Calculations on tetragonal NbO8Sc2Ta in #82 (-1% isotropic strain within the (001) plane) with r²SCAN yield a calculated smallest direct gap of 4.294 eV.
Calculations on rhombohedral MgO4Sn3 in #160 with rev-vdW-DF2 yield a me* of 1.12 m_e.
Calculations on ReO3-type O3W (+1% isotropic strain within the (001) plane) with PBE yield a V/N of 14.4 A^3/atom. In experiments on unstrained O3W (P21/c), the volume is 13.22 Å³/atom (diffraction).
Calculations on monoclinic O6Si2Sn in #5 (keeping the Si2GeO6 lattice) with mBJ (remark: doubtful) yield a hole effective mass mh* harmonically averaged over directions of 2.946 m_e.